Zr<sub>12</sub>Ag<sub>2</sub>ZnGa (space group Fm-3, No. 202) by PET-MAD-S 1.6 (machine-learned potential) => polycrystalline transverse sound velocity 2.261 km/s, Θ<sub>D</sub> (elastic) 273.2 K
CuAu-ordered CuInS<sub>2</sub> (space group P-4m2, No. 115) by DFT-r2SCAN => ΔE<sub>f</sub> -0.66 eV atom⁻¹ [lab value: CuInS2 (I-42d): formation enthalpy -222 kJ/mol (give or take 0.034, from 902 to 1,110 K, by Knudsen-cell mass spectrometry)]